At the SCAN level, cobalt nickel antimonide (Co3Ni3Sb2) (No. 99) (remark: doubtful: it includes the strain energy of another functional's geometry) shows a ΔH_f of 0.0 eV per atom.

At the DFT-PBE level, hafnium zirconium selenide (Hf3ZrSe8) (No. 115) shows a ΔH_f of -1.0 eV per atom.

At the SCAN level, indium gallium sulfide (InGaS2) (No. 156) (remark: doubtful: it includes the strain energy of another functional's geometry) shows a ΔH_f of -0.7 eV per atom.

Measurements on HfTiO4 (orthorhombic alpha-PbO2 type, disordered, Pbcn) find a formation enthalpy of -2034 kJ/mol (powder, 298 K, oxide-melt solution calorimetry with tabulated oxide enthalpies). According to DFT (LDA), hafnium titanium oxide (HfTiO4) (No. 119) (remark: doubtful: it includes the strain energy of another functional's geometry) has a ΔH_f of -3.6 eV per atom.

At the DFT-PBE level, Ge7Sn (No. 156) (remark: doubtful: it includes the strain energy of another functional's geometry) shows a ΔH_f of 0.1 eV per atom.

According to PBEsol+D3(BJ), GaInAsSb (No. 25) has a ΔH_f of -0.1 eV per atom.

At the DFT-PBEsol level, tungsten molybdenum nitride (W2MoN3) (No. 38) (remark: doubtful: it includes the strain energy of another functional's geometry) shows a ΔH_f of -0.4 eV per atom.

According to PBE+D3(BJ), sodium lithium niobium sulfide (NaLiNbS2) (No. 156) has a ΔH_f of -1.0 eV per atom.

According to rev-vdW-DF2, PtTiSSe3 (No. 156) has a ΔH_f of -0.8 eV per atom.

According to WC, molybdenum ruthenium cobalt silicide (Mo3RuCo2Si3) (No. 156) (remark: doubtful: it includes the strain energy of another functional's geometry) has a ΔH_f of -0.1 eV per atom.

According to DFT (LDA), SiIn (No. 119) (remark: doubtful: it includes the strain energy of another functional's geometry) has a ΔH_f of 0.4 eV per atom.

At the revPBE level, vanadium iron oxide (VFeO3) (No. 146) shows a ΔH_f of -1.7 eV per atom.

According to DFT-PBE, indium scandium oxide (InScO3) (No. 160) has a ΔH_f of -2.0 eV per atom.

According to PET-OMat-S (machine-learned potential), SnGeSi2N4 (No. 82) has a ΔH_f of -0.3 eV per atom.

According to MACE-MPA-0+D3(BJ) (machine-learned potential), rubidium lanthanum gold oxide (RbLaAu4O8) (No. 82) has a ΔH_f of -1.1 eV per atom.

According to DFT-r2SCAN, Cd7SSe3Te3 (No. 8) has a ΔH_f of -0.5 eV per atom.